crystal & symmetry & system & theory & result & measured \\
\hline
orthorhombic CdPb3SeTe3 & Amm2 & - & PET-OMAD-S (machine-learned potential) & G_VRH 13.28 GPa; VRH-averaged elastic modulus E 34.09 GPa; Poisson's ratio (Hill) 0.283; longitudinal acoustic velocity (polycrystalline average) 2.358 km/s; polycrystalline transverse sound velocity 1.296 km/s; Debye temperature derived from elastic moduli 136.4 K & - \\
HfTiGe4 & Amm2 & -1.2% biaxial strain in the (001) plane & DFT-PBEsol & theoretical electronic band gap 0.00 eV & - \\
monoclinic Ga2AgCuBr8 & C2 & - & DFT-r2SCAN & unit-cell edge length a 8.429 Å; b-axis length 10.67 Å; c 8.497 Å; mass density 4.130 g cm⁻³; mean NN distance 2.387 Å; cell angle beta (conventional cell) 90.05 ° & - \\
α-SrSiO3 & C2/c & +1.6% biaxial strain in the (100) plane & rigid-ion Morse (force field) & mean atomic volume 15.6 A^3/atom & unstrained SrSiO3 (C2/c): volume 14.92 Å³/atom (293 K, diffraction) \\
cubic copper nitride & - & - & CAM-B3LYP & mean atomic volume 14.1 A^3/atom & volume 13.87 Å³/atom (diffraction) \\
Cu3Au-type Mn3Ge & - & - & DFT-PBEsol & average DOS within approximately ±0.2 eV of the Fermi level 1.126 states/eV per atom; mean carrier speed at the Fermi energy 1.857 10⁵ m/s; spin polarization near EF 63.15 %; largest on-site spin moment 1.688 Bohr magnetons & ordered moment 0.87 μB (powder, for Mn, saturation magnetisation per Mn) \\
tetragonal AlMoNbAg & P4mm & - & DFT-r2SCAN & basal-plane ρλ 9.486 10⁻¹⁶ Ω m²; ρ0λ along c 24.08 10⁻¹⁶ Ω m² & - \\
trigonal MoVSi4C6 & P3m1 & - & DFT-HSE06 & bulk modulus K 230 GPa & - \\